crystal & space group & expt. & functional & remark & ΔH_f [eV atom⁻¹] \\
\hline
ScHfZnCd & P4mm, no. 99 & - & PBEsol & - & -0.2 \\
LaHf2Ga2 & I4/mmm, no. 139 & - & LDA & doubtful: it includes the strain energy of another functional's geometry & -0.3 \\
barium zirconate & R-3c, no. 167 & BaZrO3 (cubic perovskite, Pm-3m): formation enthalpy = -1779 kJ/mol (powder, 298.15 K, bomb calorimetry) & HSE06 & - & -3.5 \\
NbMoNiAl & F-43m, no. 216 & - & HSE06 & - & -0.2 \\
Li3LaBi2 & P-3m1, no. 164 & - & r2SCAN & - & -0.9 \\
Ti2Au2C & R-3m & - & MS-PBEl & doubtful: it includes the strain energy of another functional's geometry & -0.6 \\
Ga2Al3N5 & R3m, no. 160 & - & PET-OMAD-S (machine-learned potential) & - & -1.1 \\
Fr2RbK3H6 & Cm, no. 8 & - & r²SCAN+rVV10 & - & -0.3 \\
W6IrAl & Pm-3, no. 200 & - & HSE06 & - & 0.0 \\
Fe2Ni3Ag & P4/mmm & - & PBEsol & - & 0.1 \\
CoAu5 & Cmmm, no. 65 & - & vdW-DF-cx & not the ground state; doubtful: it includes the strain energy of another functional's geometry & 0.2 \\
tantalum pentoxide & Pbam, no. 55 & Ta2O5 (phase not stated): formation enthalpy = -2040 kJ/mol (298 K) & r2SCAN & - & -3.0 \\
hexacelsian (barium aluminosilicate) & P-3, no. 147 & BaAl2Si2O8 (phase not stated): formation enthalpy = -4222.1 kJ/mol (298 K) & MACE-MPA-0 (machine-learned potential) & - & -3.2 \\
Cd3BeS2Te2 & R3m, no. 160 & - & r2SCAN & - & -0.7 \\
Mg2Y2Cu2AsP3 & Cm, no. 8 & - & r²SCAN+D3(BJ)-ATM & - & -1.1 \\
TaV2CN2 & Cm, no. 8 & - & PBEsol & - & -0.9 \\